Simulation summary

| compound | space group | case | functional | remark | result | experimental value |
|---|---|---|---|---|---|---|
| Hf2RuPdBi2 | Fdd2 | palladium-site copper (CuPd), 1 in every 4 substituted | DFT-r2SCAN | - | unit-cell parameter a 9.062 Å; b 9.114 Å; lattice parameter c 12.79 Å; average bond length at the dopant site (8 nearest neighbors) 2.783 Å; change in average atomic volume 0.066 % | - |
| MoSi2-type Ti2Pd | - | palladium-site molybdenum (MoPd), 1 in every 9 substituted | DFT-r2SCAN | - | unit-cell parameter a 3.100 Å; lattice parameter c 9.925 Å; average bond length at the dopant site (8 nearest neighbors) 2.703 Å; change in average atomic volume -0.169 % | - |
| CoSn2 | I4/mcm | cobalt-site chromium (CrCo), 1 in every 8 substituted | DFT-r2SCAN | doubtful: the cells may be in different spin or electronic states, so their differences needn't come from the stated change | unit-cell parameter a 6.378 Å; lattice parameter c 5.467 Å; average bond length at the dopant site (10 nearest neighbors) 2.789 Å; change in average atomic volume 2.857 % | - |
| Ba6Ni5O15 | R32 | nickel-site selenium (SeNi) (site 2 of 3), 1 in every 5 substituted | DFT-r2SCAN | - | unit-cell parameter a 9.990 Å; lattice parameter c 12.96 Å; average bond length at the dopant site (6 nearest neighbors) 1.824 Å; change in average atomic volume 3.073 % | - |
| NaBC | P63/mmc | sodium-site strontium (SrNa), 12.5% Sr doping | DFT-r2SCAN | - | unit-cell parameter a 2.832 Å; lattice parameter c 8.470 Å; average bond length at the dopant site (18 nearest neighbors) 2.753 Å; change in average atomic volume 3.736 % | - |
| Ba2AuCu | R3m | - | DFT-r2SCAN | - | unit-cell parameter a 4.617 Å; lattice parameter c 24.92 Å; density ρ 5.796 g/cm³; average nearest-neighbor distance 3.016 Å; shortest nearest-neighbor distance 2.665 Å | - |
| 3R beta-CuCNS | - | sulfur-site selenium (SeS), 1 in every 8 substituted | DFT-r2SCAN | - | unit-cell parameter a 3.817 Å; lattice parameter c 16.42 Å; ⟨d_NN⟩ at the dopant site 1.813 Å; change in average atomic volume 1.812 % | - |
| Sn2Ge2S3Se5 | P3m1 | Bi substituting for Sn (next to 6 Se), 1 in 6 | r²SCAN+D3(BJ) | - | unit-cell parameter a 3.662 Å; lattice parameter c 24.33 Å; average bond length at the dopant site (6 nearest neighbors) 2.796 Å; change in average atomic volume 1.067 % | - |
| V3Ir5 | Amm2 | iridium-site rhodium (Rh_Ir) (site 2 of 3), 1 in every 20 substituted | DFT-r2SCAN | - | unit-cell parameter a 4.329 Å; b 5.430 Å; lattice parameter c 9.328 Å; average bond length at the dopant site (12 nearest neighbors) 2.692 Å; change in average atomic volume -0.115 % | - |
| Co2AuSi4 | R-3m | gold-site lithium (LiAu), 1 in every 4 substituted | DFT-r2SCAN | - | unit-cell parameter a 3.694 Å; lattice parameter c 24.66 Å; average bond length at the dopant site (8 nearest neighbors) 2.719 Å; change in average atomic volume 0.728 % | - |
| Mg2C3 | Pnnm | Sr substituting for Mg, 1 in 16 | DFT-r2SCAN | - | unit-cell parameter a 5.304 Å; b 6.443 Å; lattice parameter c 3.786 Å; average bond length at the dopant site (5 nearest neighbors) 2.612 Å; change in average atomic volume 3.285 % | - |
| Y4Al4O11 | Pm | yttrium-site lanthanum (LaY) (site 1 of 4), 1 in every 8 substituted | DFT-r2SCAN | - | unit-cell parameter a 5.213 Å; b 7.374 Å; lattice parameter c 5.315 Å; average bond length at the dopant site (8 nearest neighbors) 2.514 Å; change in average atomic volume 0.962 % | - |
| LiUN2 | I41/amd | - | DFT-PBEsol | - | unit-cell parameter a 4.324 Å; lattice parameter c 11.01 Å | a = 4.391, c = 11.044 Å (diffraction) |
| HfTi2SiC4 | P3m1 | - | DFT-r2SCAN | - | unit-cell parameter a 3.368 Å; lattice parameter c 10.61 Å | - |
| Ga2AlAsSb2 | P2 | - | DFT-r2SCAN | - | unit-cell parameter a 5.995 Å; b 6.003 Å; lattice parameter c 9.433 Å | - |
| Pd4Cu3Ga | I4/mmm | - | DFT-r2SCAN | - | unit-cell parameter a 4.242 Å; lattice parameter c 11.92 Å | - |
| RhTe6Br3 | R-3c | bromine-site selenium (SeBr), 1 in every 12 substituted | r²SCAN+D3(BJ) | - | unit-cell parameter a 14.76 Å; lattice parameter c 9.806 Å; average bond length at the dopant site (2 nearest neighbors) 2.635 Å; change in average atomic volume -0.474 % | - |
| α-ZrNCl | - | - | r²SCAN+D3(BJ) | - | unit-cell parameter a 3.536 Å; b 4.117 Å; lattice parameter c 8.100 Å; density ρ 3.963 g/cm³; average nearest-neighbor distance 2.297 Å; average layer spacing d_avg 8.100 Å | - |
| V3Mo5N8 | P-3m1 | nitrogen-site boron (B_N) (next to 3 Mo and 3 V), 1 in every 16 substituted | DFT-r2SCAN | - | unit-cell parameter a 5.642 Å; lattice parameter c 5.535 Å; average bond length at the dopant site (6 nearest neighbors) 2.156 Å; change in average atomic volume 0.819 % | - |
| GeAs2Te4 | R-3m | - | rev-vdW-DF2 | - | unit-cell parameter a 4.122 Å; lattice parameter c 39.67 Å | a = 4.083, c = 40.38 Å (trigonal) |
| LaPt2B | P3212 | lanthanum-site barium (BaLa), 1 in every 9 substituted | DFT-r2SCAN | - | unit-cell parameter a 5.592 Å; lattice parameter c 7.917 Å; average bond length at the dopant site (14 nearest neighbors) 3.213 Å; change in average atomic volume 0.542 % | - |
| ordered Sr0.5Ca0.5ZnSi | P-3m1 | - | DFT-r2SCAN | - | unit-cell parameter a 4.237 Å; lattice parameter c 8.642 Å; density ρ 3.889 g/cm³; average nearest-neighbor distance 2.715 Å; shortest nearest-neighbor distance 2.446 Å | - |
| Pd2In3 | P-3m1 | Mn substituting for Pd, 1 in 12 | DFT-r2SCAN | - | unit-cell parameter a 4.571 Å; lattice parameter c 5.547 Å; average bond length at the dopant site (11 nearest neighbors) 2.891 Å; change in average atomic volume 0.636 % | - |
| Hf5Te4 | I4/m | hafnium-site barium (BaHf) (12-fold site), 1 in every 15 substituted | DFT-r2SCAN | - | unit-cell parameter a 10.93 Å; lattice parameter c 3.731 Å; average bond length at the dopant site (12 nearest neighbors) 3.236 Å; change in average atomic volume 2.330 % | - |
| Nb6WRh | Pm-3 | tungsten-site molybdenum (MoW), 1 in every 4 substituted | DFT-r2SCAN | - | unit-cell parameter a 5.182 Å; average bond length at the dopant site (12 nearest neighbors) 2.898 Å; change in average atomic volume -0.046 % | - |
| MgMn2SnO6 | R3 | oxygen-site nitrogen (NO) (site 1 of 2), 1 in every 24 substituted | DFT-r2SCAN | - | unit-cell parameter a 5.138 Å; lattice parameter c 13.94 Å; average bond length at the dopant site (4 nearest neighbors) 2.028 Å; change in average atomic volume -0.698 % | - |
| ordered Ga0.4Al0.6N | C2/m | nitrogen-site sulfur (SN) (site 2 of 3), 1 in every 20 substituted | DFT-r2SCAN | - | unit-cell parameter a 9.402 Å; b 4.149 Å; lattice parameter c 6.635 Å; average bond length at the dopant site (6 nearest neighbors) 2.283 Å; change in average atomic volume 4.790 % | - |
| LiAgCl2 | I-42d | - | DFT-r2SCAN | - | unit-cell parameter a 5.792 Å; lattice parameter c 11.07 Å | - |
| Rh3Cu4 | I4/mmm | - | DFT-r2SCAN | - | unit-cell parameter a 2.680 Å; lattice parameter c 24.45 Å; density ρ 10.64 g/cm³; average nearest-neighbor distance 2.543 Å; avg. distance from Cu to its 12 NNs 2.593 Å | - |
| YScN2 | Cmmm | O substituting for N (site 4 of 4), 1 in 24 | DFT-r2SCAN | - | unit-cell parameter a 4.724 Å; b 14.07 Å; lattice parameter c 4.714 Å; average bond length at the dopant site (6 nearest neighbors) 2.401 Å; change in average atomic volume -0.268 % | - |
| Pd8In2Bi | P4/mmm | - | DFT-r2SCAN | - | unit-cell parameter a 4.029 Å; lattice parameter c 11.66 Å | - |
| CsSrCO3F | Amm2 | strontium-site lanthanum (LaSr), 1 in every 4 substituted | DFT-r2SCAN | - | unit-cell parameter a 4.999 Å; b 5.367 Å; lattice parameter c 9.299 Å; average bond length at the dopant site (8 nearest neighbors) 2.586 Å; change in average atomic volume 0.949 % | - |